formula  symmetry  system  theory  calculated band gap [eV]  observed
InNbO4  P2/c  +3% shear strain between [100] and [010]  CAM-B3LYP  8.1  -
CdS  P42/mnm  -1.2% uniaxial strain along [110]  GW (G0W0@HSE06)  2.6  unstrained CdS (wurtzite, P63mc): band gap = 2.42 eV (at Γ)
ordered Cd0.2Hg0.6Zn0.2S  Imm2, no. 44  under 2 GPa  DFT-HSE06  1.2  -
Cu1 O3 V1  Cmcm, no. 63  -  SOGGA  0.0  -
Cl1 Po1  C2/m, no. 12  -  r2SCAN+D3(BJ)  0.7  -
Co1 Fe1 Ga1 Hf1  F-43m, no. 216  -  DFT-HSE06  0.9  -
Cu5 Ge1  Cmmm, no. 65  lattice fixed to that of Cu5Si  DFT-PBEsol  0.0  -
β-magnesium silicide  -  uniaxial [001] strain of +1.2%  DFT-HSE06  0.5  unstrained Mg2Si (Fm-3m): band gap = 0.78 eV (optical indirect gap)